## tetragonal Zr<sub>3</sub>Mn<sub>2</sub>Pd (P4/mmm, #123)
MACE-MPA-0 (machine-learned potential) results
shear modulus (Hill average): 42.78 GPa
Young's modulus (Hill average): 114.5 GPa
elastic constant C11: 197.7 GPa
elastic constant C12: 58.88 GPa
elastic constant C13: 99.37 GPa
elastic constant C33: 153.5 GPa

## orthorhombic Ni<sub>4</sub>AgCu (Amm2, #38)
vdW-DF-C09 results
net moment: 0.31 μB/atom

## CrHgTe4 (P2/m)
DFT-PBEsol results
net moment: 0.00 μB/atom

## CsCl-type PdIn, +3% biaxial strain in the (111) plane
DFT-PBEsol results
volume: 17.7 Å³/atom

## cubic Ni<sub>5</sub>O<sub>8</sub> (F-43m, #216)
PBEsol+SOC results
calculated band gap: 0.00 eV

## trigonal Ta<sub>2</sub>Nb<sub>2</sub>CN (P3m1, #156)
PET-OMAD-S (machine-learned potential) results
shear modulus (Hill average): 83.00 GPa
Young's modulus (Hill average): 222.0 GPa
elastic constant C11: 385.0 GPa
elastic constant C12: 122.4 GPa
elastic constant C13: 162.1 GPa
elastic constant C33: 383.0 GPa

## CuSnZn2O4 (P2/m)
PBEsol+D3(BJ) results
remark: doubtful: it includes the strain energy of another functional's geometry
energy of formation: -1.16 eV/atom

## tetragonal Pb<sub>4</sub>Ga<sub>4</sub>GeS<sub>12</sub> (P-42<sub>1</sub>c, #114), +1.2% biaxial strain in the (001) plane
DFT-PBEsol results
lowest optical phonon at the zone centre (negative if imaginary): 26.53 cm⁻¹

## thiourea (CH<sub>4</sub>N<sub>2</sub>S) (Pnma, #62), at 2 GPa
r2SCAN+D3(BJ) results
mean electron mass: 1.32 m_e

## rhombohedral MnS<sub>2</sub> (R-3m, #166)
PBEsol+DMFT results
calculated band gap: 0.62 eV
lab value: MnS2 (Pa-3): band gap 2.0 eV (approximate value quoted from Zhou et al.)

## ZrTeHI (R3m)
r2SCAN+D3(BJ) results
energy of formation: -1.06 eV/atom

## Sr5Pt2Sn (I4/mcm)
DFT-r2SCAN results
bulk modulus: 35 GPa